## BeZnS2 (I-42d)
HSE12s results
calculated smallest direct gap: 4.192 eV

## rhombohedral Zn2Ga3InO8 (zinc gallium indium oxide) (R-3m, #166)
rSCAN results
calculated smallest direct gap: 2.684 eV

## rhombohedral LiInTe2 (lithium indium telluride) (R-3m, #166), on the lattice of LiLuTe2
r2SCAN results
remark: doubtful: the gap is so narrow that the bands may be crossed or inverted
calculated smallest direct gap: 0.376 eV
experiment: unstrained LiInTe2 (chalcopyrite, I-42d): band gap 1.46 eV

## trigonal Li2SnN2 (lithium tin nitride) (P-3m1, #164)
r2SCAN0 results
calculated smallest direct gap: 4.504 eV

## tetragonal MgTe (magnesium telluride) (P42/mnm, #136), at 0.5 GPa
evGW@r2SCAN results
calculated smallest direct gap: 4.462 eV
experiment: MgTe (F-43m) at ambient pressure: band gap 3.67 eV (2 K)

## Mg3Cd3SeTe5 (P3m1)
HSE12 results
calculated smallest direct gap: 2.318 eV

## RbLi2SeCl (I4mm)
vdW-DF2 results
calculated smallest direct gap: 2.713 eV

## InS (R3m), -3.6% biaxial strain in the (0001) plane, other dimensions held
HSE06+D3(BJ) results
calculated smallest direct gap: 2.256 eV
experiment: unstrained InS (β, orthorhombic): smallest direct gap 2.58 eV